First-principles data

HSE06@PBE gives N at the O position (N_O) (site 4 of 4) in GeC3O8 [C2] (12.5% N) a calculated largest Eg near the Fermi energy of 2.682 eV, a calculated ε(lowest unoccupied) − ε(highest occupied) of 2.608 eV, a total magnetic moment per cell of 1 Bohr magnetons and a maximum local spin moment of 0.304 Bohr magnetons.
HSE06@PBE gives GaAl6As7 [Cm] a calculated largest Eg near the Fermi energy of 1.921 eV and a calculated ε(lowest unoccupied) − ε(highest occupied) of 1.921 eV.
HSE03 gives GeSiO4 [Cmmm] a calculated largest Eg near the Fermi energy of 4.962 eV and a calculated ε(lowest unoccupied) − ε(highest occupied) of 4.962 eV.
hybrid DFT (HSE06) predicts that In at the Mg position (In_Mg) in SrMg2As2 [P-3m1] (under -3% of biaxial strain in the (0001) plane (on the ordered crystal's own axes), 25% In) (remark: doubtful: the moment doesn't fit the electron count, so bands are partly filled on this k-mesh) has a calculated largest Eg near the Fermi energy of 0.562 eV, a calculated ε(lowest unoccupied) − ε(highest occupied) of 0.000 eV, a total magnetic moment per cell of 0.870 Bohr magnetons and a maximum local spin moment of 0.170 Bohr magnetons.
HSE06@PBE predicts that ZnMgSeTe [P3m1] has a calculated largest Eg near the Fermi energy of 1.268 eV and a calculated ε(lowest unoccupied) − ε(highest occupied) of 1.268 eV.
HSE06@PBE gives neutral antisite Cd on the Zn sublattice (Cd_Zn) in CdZnGe2O6 [R3] (40-atom cell) a calculated largest Eg near the Fermi energy of 3.313 eV and a calculated ε(lowest unoccupied) − ε(highest occupied) of 3.313 eV.
WC predicts that N at the O position (N_O) in MgZnO2 [R-3m] (1 in 14) has a calculated largest Eg near the Fermi energy of 1.929 eV and a calculated ε(lowest unoccupied) − ε(highest occupied) of 0.000 eV. In the lab, MgZnO2 (alloy, P63mc) shows a band gap of 4.5 eV (film).
DFT-LDA gives AlGa3P4 [P-42m] (under +2.4% of biaxial strain in the (001) plane) a calculated largest Eg near the Fermi energy of 1.010 eV and a calculated ε(lowest unoccupied) − ε(highest occupied) of 1.010 eV.